r2SCAN meta-GGA gives Fe4Ru7PdSn4 (P-43m, no. 215) a shear modulus of elasticity of 98 GPa and a modulus of elasticity in tension of 254 GPa.

r2SCAN meta-GGA gives MnCoGa2 (P4/mmm, no. 123) a shear modulus of elasticity of 77 GPa and a modulus of elasticity in tension of 193 GPa.

r2SCAN meta-GGA predicts that BaMn3RuF11 (P6_3, no. 173) has a shear modulus of elasticity of 17 GPa and a modulus of elasticity in tension of 48 GPa.

r2SCAN meta-GGA predicts that HfTiWAu (P4/nmm) has a shear modulus of elasticity of 48.2 GPa and a modulus of elasticity in tension of 132 GPa.

r2SCAN meta-GGA gives K5BaNb6O18 (P4/mmm, no. 123) a shear modulus of elasticity of 109 GPa and a modulus of elasticity in tension of 273 GPa.

DFT (PBEsol) predicts that CoNi (P-6m2) has a shear modulus of elasticity of 112 GPa and a modulus of elasticity in tension of 290 GPa. As measured, CoNi (fcc, Fm-3m) has a shear modulus of 69.6 GPa and a Young's modulus of 183.4 GPa (tensile test).

r2SCAN meta-GGA predicts that β-Sn (I4_1/amd, no. 141) has a shear modulus of elasticity of 25 GPa and a modulus of elasticity in tension of 66 GPa. Experimentally, it has a shear modulus of 20.4 GPa (tetragonal, polycrystal) and a Young's modulus of 54.3 GPa (polycrystal, 291 K, cast, static or longitudinal vibrations).

r2SCAN meta-GGA predicts that AlO(OH) (Pca2_1, no. 29) has a shear modulus of elasticity of 148 GPa and a modulus of elasticity in tension of 351 GPa. In experiments on AlO(OH) (Pmn21), the shear modulus is 145.2 GPa (single crystal, Brillouin scattering).

DFT (PBEsol) predicts that cotunnite-type ZrO2 has a shear modulus of elasticity of 100 GPa and a modulus of elasticity in tension of 265 GPa. When ZrO2 (phase not stated) is measured, the shear modulus is 95 GPa (ceramic, 298 K, dense, CaO-stabilised) and the Young's modulus is 200 GPa (ceramic, in tension).

r2SCAN+rVV10 gives Sn2Sb (R-3m, no. 166) a shear modulus of elasticity of 23 GPa and a modulus of elasticity in tension of 57 GPa.

r2SCAN meta-GGA predicts that Na7AgPd4Te8 (Pmn2_1, no. 31) has a shear modulus of elasticity of 9 GPa and a modulus of elasticity in tension of 25 GPa.

r2SCAN meta-GGA gives CaYCo2N2 (P-4m2, no. 115) a shear modulus of elasticity of 70 GPa and a modulus of elasticity in tension of 178 GPa.